Calculated properties

| Compound | Space group | Case | Functional | Remark | Result | lab value |
|---|---|---|---|---|---|---|
| ScGaN2 | #166 | - | MACE-MPA-0 (machine-learned potential) | - | c44 93.91 GPa | - |
| LuFe2O4 | #12 | - | PBE | - | average volume per atom 12 Å^3/atom | LuFe2O4 (R-3m): volume 12.34 Å³/atom (diffraction) |
| TiSnS4 | #164 | biaxially strained by +0.8% in the (0001) plane | LDA | - | softest optical mode frequency at q = 0 (negative if unstable) 36.03 cm-1 | - |
| Zr4CN3 | #166 | biaxially strained by -0.75% in the (10-10) plane | PBEsol | - | density of states N(E) averaged over approximately EF ± 0.2 eV 0.295 states/eV per atom; strain energy per atom 2.211 meV/atom; direction-averaged in-plane stress σip (positive for tension) -3.926 GPa | - |
| WTi2 | #139 | biaxially strained by +1.5% in the (001) plane | EAM (force field) | - | strain energy per atom 3.685 meV/atom; direction-averaged in-plane stress σip (positive for tension) 2.422 GPa | - |
| Pb2SeTe | #166 | - | PBE0@PBE | - | calculated band gap Eg 1.3 eV | PbSe0.5Te0.5 (alloy, Fm-3m): band gap 0.3 eV (300 K, optical gap) |
| Cs2InAlCl6 | #225 | same cell size and shape as Cs2InAlBr6 | LDA | - | c11 22.82 GPa; c12 4.56 GPa; c44 0.28 GPa | - |
| YHf2Nb | #25 | - | PET-OMAD-S (machine-learned potential) | - | average volume per atom 22 Å^3/atom | - |
| In2PAs | P3m1 | - | HSE03 | - | calculated band gap Eg 0.8 eV | - |
| LiRuGa2 | #225 | - | r2SCAN | - | density of states N(E) averaged over approximately EF ± 0.2 eV 0.407 states/eV per atom; Fermi velocity averaged over the Fermi surface 7.254 10⁵ m/s | - |
| Ni5AgIn6 | Pmmm | +1.5% shear strain between [100] and [010] | r2SCAN | - | density of states N(E) averaged over approximately EF ± 0.4 eV 0.502 states/eV per atom | - |
| LiFePO4 | #148 | biaxially strained by +3% in the (0001) plane | PET-OMat-S (machine-learned potential) | not the ground state | strain energy per atom 11.51 meV/atom; direction-averaged in-plane stress σip (positive for tension) 5.007 GPa | - |
| ZnAl2O4 spinel | Fd-3m | -2.4% biaxial strain in the (001) plane | GLLB-SC | - | calculated band gap Eg 6.6 eV | - |
| Pb4SSe2Te | #6 | - | LAK | doubtful: it includes the strain energy of another functional's geometry | formation energy per atom -0.6 eV per atom | - |
| HfTi2NbSi8 | #38 | biaxially strained by +3% in the (001) plane | PBEsol | - | average volume per atom 15 Å^3/atom | - |
| HfZr2TiS8 | #121 | - | PBE | - | average volume per atom 21 Å^3/atom | - |
| TiGeC2 | #186 | biaxially strained by +1.6% in the (0001) plane | TASK | - | calculated lowest direct bandgap 2.001 eV | - |
| K2CuSbCl6 | #225 | - | PBEsol | without LO-TO splitting | top zone-centre optical mode 286 cm-1 | - |
| Pb3Hf3N8 | #44 | same cell size and shape as Zr3Hf3N8 | PBE | - | Hill shear modulus 66.56 GPa; E_Hill 181.3 GPa; Poisson's ratio νH in the Hill approximation 0.362; isotropic aggregate VP 5.262 km s⁻¹; S-wave velocity of the polycrystalline material 2.449 km s⁻¹ | - |
| Sb2SeTe2 | #12 | biaxially strained by +0.5% in the (001) plane | PET-OMAD-S+D3(BJ) (machine-learned potential) | - | strain energy per atom 0.179 meV/atom; direction-averaged in-plane stress σip (positive for tension) 0.199 GPa | - |
| SnTe | #63 | - | LDA | doubtful | density of states N(E) averaged over approximately EF ± 0.2 eV 0.032 states/eV per atom | - |
| cubic perovskite SrZrO3 | - | 5 GPa | PET-OMat-S (machine-learned potential) | - | softest optical mode frequency at q = 0 (negative if unstable) -57.48 cm-1 | - |
| InGaAl2N4 | #111 | - | PET-OMAD-S (machine-learned potential) | - | average volume per atom 12 Å^3/atom | - |
| MnFePd3Ni3 | #38 | -0.75% [010] uniaxial strain | MACE-MPA-0 (machine-learned potential) | - | average volume per atom 13 Å^3/atom | - |